Simulation summary

hexagonal TbCd₃ (P6₃/mmc), (21-30) slab | DFT (r2SCAN) | electron work function: 4.05 eV
Heusler Ru2MnSi (Fm-3m) | DFT (r2SCAN) | shear modulus: 144 GPa | modulus of elasticity in tension: 364 GPa
Sr3Al8 (Immm), interstitial N | DFT (r2SCAN) (remark: in a cell of 22 atoms) | binding energy for single-N insertion: 1.52 eV | relaxation volume of one N interstitial: -13.1 Å³
C14 HfAl₂, (11-21) slab | DFT (r2SCAN) | E_surf: 1.84 J/m^2
orthorhombic Y₃Si₅ (Fdd2), (101) slab | DFT (r2SCAN) | E_surf: 1.07 J/m^2
Al16BAs15S48 (Cm) | hybrid DFT (HSE06) | calculated E_g^SOC: 1.91 eV
orthorhombic Y₂AuTe (Cmcm) | DFT (r2SCAN) | D_calc: 7.79 g/cm³ | ΔE vs. competing phases: 28 meV/atom | E_coh per atom: 4.73 eV atom⁻¹ | DOS at E_F: 0.48 per eV per atom
orthorhombic ordered SnSe₀.₅S₀.₅ (Pmn2₁) | r2SCAN+rVV10 | shear modulus: 21 GPa | modulus of elasticity in tension: 52 GPa
lead-tin yellow type I (Pb₂SnO₄) (P4₂/mbc) | G0W0 from r2SCAN (with r2SCAN's spin-orbit coupling added) | smallest direct bandgap in single-shot GW (G₀W₀) with spin–orbit effects: 3.70 eV | smallest vertical gap minus band gap by single-shot GW including spin-orbit effects: 0.06 eV
tetragonal BaAg₂O₂ (I4₁/amd) | r2SCANh | calculated electronic band gap: 2.92 eV
trigonal Zr₂N₂S (P-3m1), (10-11) slab | DFT (r2SCAN) | E_vac − E_VBM: 5.32 eV
triclinic Mg₇CdV₈O₁₆ (P-1) | hybrid DFT (HSE06) | formation energy from the elements: -2.51 eV atom⁻¹
orthorhombic UCu₄Si₂ (Pnnm) | DFT (r2SCAN) | shear modulus: 46 GPa | modulus of elasticity in tension: 124 GPa
Gadox (gadolinium oxysulfide) | r2SCAN+rVV10 | volume: 17.0 Å³/atom [experimental value: volume = 17.12 Å³/atom (diffraction)]
Al17Ge6O36(AsO4) (Pm), no spin | DFT (r2SCAN) | D_calc: 3.69 g/cm³ | E_coh per atom: 5.90 eV atom⁻¹
orthorhombic GeS2 (Fdd2) | HSE06+D3 | calculated minimum direct band gap: 3.63 eV | calculated E_g^SOC: 3.56 eV | D_calc: 3.09 g/cm³ | ΔE vs. competing phases: 12 meV/atom [experimental value: density = 2.94 g/cm³ (orthorhombic, 287 K); GeS2 (amorphous): optical gap = 3.07 eV]